DFT results

HSE06@PBE run on BaSrZrGeO6 (F-43m, no. 216), neutral Sr-on-Ba antisite, supercell of 40 atoms finished: calculated widest DOS gap near the Fermi level E_F = 5.991 eV, calculated energy of the lowest unoccupied state relative to the highest occupied state = 5.991 eV
DFT (PBE) run on Cs2SiF6 (Fm-3m, no. 225) finished: average volume per atom = 20 Å³ per atom [lab value: volume = 19.52 Å³/atom (diffraction)]
DFT (PBEsol) run on Ge2CSi3N8 (Pm) finished: calculated E_gap = 1.5 eV
DFT (PBE) run on HfTaNbC3 (P3m1, no. 156), neutral Nb vacancy defect, supercell of 24 atoms finished: electronic DOS in a window of about ±0.4 eV centered on the Fermi energy = 0.258 states/eV per atom
revPBE+D3(BJ) run on B2AsSb (R3m, no. 160), Ge substitutional on Sb, 1 out of 7 finished: energy of substitution = -0.2 eV
DFT (PBE) run on TaSi4C5 (R3m, no. 160) finished: electronic DOS in a window of about ±0.4 eV centered on the Fermi energy = 0.208 states/eV per atom
rSCAN run on GaAlN2 (R3m, no. 160), (11-20) surface, 9.5 Å thick film finished: VBM depth below vacuum = 6.0 eV
PBE+D3 run on Al2S3 (Cc), I substituting for S (site 3 of 3), 1 in 18 (remark: doubtful: it includes the strain energy of another functional's geometry) finished: energy of substitution = 2.4 eV
PW91 run on TaB2, slab model of the (11-20) surface, around 9 Å in thickness finished: vacuum work function = 4.8 eV
HSE06 hybrid DFT run on Bi2Sb2SeTe5 (Pm), sheet, 1 layer (remark: doubtful) finished: E_vac − E_CBM = 4.3 eV
SevenNet-l3i5 (machine-learned potential) run on HfTiSi2O8 (Cmmm, no. 65), neutral O vacancy defect (next to 1 Hf, 1 O and 2 Si), supercell size: 24 atoms, reference: pure elements finished: E_form = 4.3 eV
DFT (PBE) run on Ta3NbC4 (P-6m2, no. 187), O substitutional on C (next to 5 Ta), 1 out of 16 (remark: doubtful) finished: energy of substitution = -1.6 eV
PET-OMAD-S+D3(BJ) (machine-learned potential) run on BiSbS3 (P21/m, no. 11), 2D slab, 1 monolayer finished: ΔH_f = -0.4 eV per atom
r2SCAN+D3(BJ) run on TaZrS4 (P2/m, no. 10) finished: electronic DOS in a window of about ±0.4 eV centered on the Fermi energy = 0.364 states/eV per atom
DFT-LDA run on TaNbBi2 (Imm2, no. 44), (010) surface, 7.8 Å thick film finished: vacuum work function = 4.2 eV
LAK run on Na5ReO6 (C2/m, no. 12), neutral Na vacancy defect (site 2 of 3), supercell size: 36 atoms, reference: pure elements (remark: doubtful: it includes the strain energy of another functional's geometry) finished: E_form = 4.3 eV
r2SCAN meta-GGA run on In2TeS, 2D slab finished: mean nearest-neighbor separation = 2.637 Å, thickness between the outermost atoms = 5.798 Å, a-axis lattice constant = 4.118 Å, length of lattice vector b = 21.23 Å, mean interatomic distance between sulfur and its 3 nearest neighbouring atoms = 2.559 Å
SevenNet-0+D3(BJ) (machine-learned potential) run on ScCuS2 (P3m1) finished: average volume per atom = 18 Å³ per atom [lab value: volume = 18.40 Å³/atom (diffraction)]
revPBE+D3 run on InGaZnO4 (R3m, no. 160), (11-20) surface, 8.3 Å thick film finished: VBM depth below vacuum = 5.9 eV
DFT (PBE) run on rhombohedral Ba2BiTaO6, Sn substitutional on Bi, 1 out of 4 (remark: doubtful) finished: energy of substitution = -0.1 eV
DFT (PBEsol) run on BeTiCTe (R3m) finished: electronic DOS in a window of about ±0.2 eV centered on the Fermi energy = 0.647 states/eV per atom, Fermi-surface average of v_F = 3.396 10⁵ m/s
DFT (PBEsol) run on Na5Cl3Br2 (C2/m, no. 12), (100) surface, 18.2 Å thick film finished: E_vac − E_CBM = 2.0 eV
MEAM (force field) run on face-centered cubic Ir, (001) surface, 9.7 Å thick film finished: surface energy = 2.9 J m⁻²
PBE+D3(BJ) run on rutile GeO2 (P42/mnm, no. 136), (100) surface, 11.0 Å thick film finished: surface energy = 1.2 J m⁻²